DFT (PBEsol) predicts that W3Re2 (R-3m) has a stiffness matrix element C33 of 591.2 GPa, a stiffness matrix element C44 of 150.9 GPa, a direction-averaged Drude plasma frequency of 7.938 eV, an intraband plasma energy for polarisation parallel to the basal plane of 8.134 eV, a c-axis unscreened plasma energy of 7.532 eV and an orientationally averaged ρλ figure of merit of 6.025 10⁻¹⁶ Ω m². revPBE predicts that calcium aluminum carbide (CaAl$_{2}$C$_{2}$) (P$\bar{3}$m1, no. 164) has a reciprocal of the direction-averaged inverse hole effective mass of 0.472 m0. When Si (Fd-3m) at ambient pressure is measured, the volume is 20.02 Å³/atom (diffraction). PET-MAD-S 1.6 (machine-learned potential) predicts that 2H-elemental silicon (at p = 8 GPa) has a cell volume per atom of 18.7 Å3/atom. When ZnO (P63mc) is measured, the C33 is 209.5 GPa (hexagonal), the C44 is 42.47 GPa (single crystal, 300 K), the Poisson's ratio is 0.358 (hexagonal, polycrystal, 293 K), the longitudinal speed of sound is 6350 m/s, the transverse speed of sound is 2.84 km/s (293 K) and the Debye temperature is 410 K (zincite, polycrystal, 298 K, from elastic constants, 99% dense). DFT (PBEsol) predicts that zincite (zinc monoxide) has a stiffness matrix element C33 of 216.3 GPa, a stiffness matrix element C44 of 35.27 GPa, a ν$_{VRH}$ of 0.377, an aggregate compressional wave velocity V$_{P}$ of 5.902 km/s, a S-wave velocity of the polycrystalline material of 2.624 km/s and a Debye characteristic temperature from elastic data of 387.3 K. DFT (PBEsol) gives anhydrous beryllium sulfate (I$\bar{4}$, no. 82) (remark: doubtful) an average linear thermal expansion coefficient at 300 K of 14.38 ppm/°C and an α$_{c}$ at 300 K of -4.834 ppm/°C. In the lab, ZrB2 (P6/mmm) shows a C33 of 436.1 GPa (single crystal, 300 K), a C44 of 247.5 GPa (single crystal, 300 K), a Poisson's ratio of 0.11 (polycrystal) and a Debye temperature of 585 K. DFT (PBEsol) predicts that AlB2-type zirconium boride (P6/mmm, no. 191) has a stiffness matrix element C33 of 455.8 GPa, a stiffness matrix element C44 of 265.2 GPa, a ν$_{VRH}$ of 0.134, an aggregate compressional wave velocity V$_{P}$ of 9.635 km/s, a S-wave velocity of the polycrystalline material of 6.265 km/s and a Debye characteristic temperature from elastic data of 946.6 K. When unstrained K (Im-3m) is measured, the volume is 72.23 Å³/atom (78 K, diffraction). PBE+D4 predicts that elemental potassium (Im$\bar{3}$m, no. 229) (+1% [110] uniaxial strain) has a cell volume per atom of 70.3 Å3/atom. PET-MAD-S 1.6+D3(BJ) (machine-learned potential) gives ordered Mg$_{0.5}$Zn$_{0.5}$O (P4/mmm, no. 123) a cell volume per atom of 9.4 Å3/atom. DFT (PBEsol) predicts that scandium indium gallium nitride (ScInGaN$_{3}$) (P3m1, no. 156) (+2.25% isotropic strain within the (0001) plane) has a shear modulus (VRH average) of 84.05 GPa, a modulus of elasticity (Hill average) of 217.2 GPa, a stiffness matrix element C11 of 316.9 GPa, a stiffness matrix element C12 of 118.9 GPa and a stiffness matrix element C13 of 86.55 GPa. When CdIn2S4 (Fd-3m) is measured, the hole mass is 0.3 m_e. DFT (PBEsol) gives CdIn2S4 (Fd-3m) a reciprocal of the direction-averaged inverse hole effective mass of 0.930 m0. DFT (PBEsol) predicts that barium magnesium antimonide (BaMg$_{2}$Sb$_{2}$) (P$\bar{3}$m1, no. 164) (+1.6% isotropic strain within the (0001) plane) has a lattice strain Δd/d$_{0}$ of the (0001) planes of -1.084 %. DFT (PBEsol) predicts that AlPSe$_{4}$ (I$\bar{4}$, no. 82) has a shear modulus (VRH average) of 13.87 GPa, a modulus of elasticity (Hill average) of 34.23 GPa, a stiffness matrix element C11 of 38.46 GPa, a stiffness matrix element C12 of 2.61 GPa and a stiffness matrix element C13 of 20.87 GPa. Experiment gives FeSe2 (Pnnm) at ambient pressure a volume of 16.48 Å³/atom (50 K, diffraction). DFT (PBEsol) predicts that marcasite-type iron diselenide (Pnnm, no. 58) (at p = 4 GPa) has a cell volume per atom of 15.5 Å3/atom. r2SCAN+SOC predicts that tantalum tungsten molybdenum carbide (TaWMoC$_{2}$) (R3m, no. 160) has a calculated E$_{gap}$ of 0.00 eV. DFT (PBEsol) gives indium aluminum arsenide (InAl$_{2}$As$_{3}$) (I$\bar{4}$m2, no. 119) a unit-cell edge length a of 4.113 Å, a unit-cell edge length c of 17.42 Å, a mass density of 4.436 g/cm³ and a mean nearest-neighbor separation of 2.493 Å. In the lab, unstrained SiC (F-43m) shows a volume of 10.35 Å³/atom (diffraction). DFT (PBEsol) gives 3C-carborundum (F$\bar{4}$3m, no. 216) (-3% [001] uniaxial strain) a cell volume per atom of 10.3 Å3/atom.